Simulation summary

## pyrochlore V<sub>2</sub>Lu<sub>2</sub>O<sub>7</sub> (space group Fd-3m, No. 227), spins ferromagnetic
HSE12s results
largest single-site spin moment (m<sub>max</sub>): 1.012 μ_B
observed: V2Lu2O7 (Fd-3m): ordered moment 0.95 μB (powder, for V, 5 K, SQUID saturation moment per V)

## MnAg<sub>2</sub>SeO<sub>6</sub> (space group R3, No. 146)
hybrid DFT (HSE06) results
largest single-site spin moment (m<sub>max</sub>): 2.950 μ_B
50th-percentile optical transition energy: 6.377 eV

## IrRuNb<sub>2</sub>O<sub>8</sub> (space group Imm2, No. 44)
LAK results
largest single-site spin moment (m<sub>max</sub>): 0.773 μ_B

## Gd<sub>2</sub>CN<sub>2</sub>O<sub>2</sub> (space group P-3m1, No. 164)
hybrid DFT (HSE06) results
largest single-site spin moment (m<sub>max</sub>): 6.845 μ_B

## CuDyOSe (space group P4/nmm, No. 129)
DFT (r2SCAN) results
largest single-site spin moment (m<sub>max</sub>): 4.797 μ_B

## PbNiTi (space group F-43m, No. 216), on the lattice of TiPtPb
DFT (r2SCAN) results
largest single-site spin moment (m<sub>max</sub>): 0.000 μ_B
Hill-averaged Poisson ratio: 0.225
polycrystalline P-wave velocity: 3.663 km s⁻¹
transverse elastic wave velocity in the polycrystal: 2.182 km s⁻¹
θ<sub>D</sub> from the mean sound velocity: 261.4 K

## FeSCl (space group C2/m)
hybrid DFT (HSE06) results
remark: doubtful: a missing or small moment may come from starting with too little spin, or none
largest single-site spin moment (m<sub>max</sub>): 1.040 μ_B

## K2CuC2O6 (space group Fdd2), at 9 GPa
HISS results
largest single-site spin moment (m<sub>max</sub>): 0.772 μ_B

## Re<sub>2</sub>MnO<sub>8</sub> (space group P-3m1, No. 164), +1% biaxial strain in the (0001) plane
r2SCAN+rVV10 results
remark: not the ground state
largest single-site spin moment (m<sub>max</sub>): 4.296 μ_B
energy difference ΔE with respect to the unstrained lattice: 0.505 meV atom⁻¹
average in-plane stress (tensile positive): 0.528 GPa

## CuAs<sub>2</sub>O<sub>6</sub> (space group P-1, No. 2)
PBEsol+SOC results
largest single-site spin moment (m<sub>max</sub>): 0.576 μ_B
highest atom-resolved orbital moment m<sub>L</sub> in absolute value: 0.042 μ_B

## VMnInF<sub>6</sub> (space group P312, No. 149), -3.6% uniaxial strain along [11-20]
rMS-RPBEl results
largest single-site spin moment (m<sub>max</sub>): 4.613 μ_B

## Ag2MnSiSe4 (space group I-4)
PBEsol+SOC results
largest single-site spin moment (m<sub>max</sub>): 4.177 μ_B
highest atom-resolved orbital moment m<sub>L</sub> in absolute value: 0.011 μ_B

## FeCs<sub>3</sub>O<sub>4</sub> (space group I4/mmm, No. 139)
PBEsol+SOC results
largest single-site spin moment (m<sub>max</sub>): 2.883 μ_B
highest atom-resolved orbital moment m<sub>L</sub> in absolute value: 0.003 μ_B

## CuSO<sub>4</sub> (space group I-4, No. 82), on the lattice of AgSO4
DFT (r2SCAN) results
largest single-site spin moment (m<sub>max</sub>): 0.703 μ_B
observed: unstrained CuSO4 (Pnma): ordered moment 0.83 μB (for Cu, 4.2 K)

## FeTlF<sub>6</sub> (space group R-3, No. 148)
B3PW91 results
largest single-site spin moment (m<sub>max</sub>): 4.317 μ_B

## PuRb<sub>2</sub>O<sub>2</sub>Cl<sub>4</sub> (space group C2/m, No. 12), +2.4% biaxial strain in the (001) plane
PBEsol+U results
largest single-site spin moment (m<sub>max</sub>): 2.356 μ_B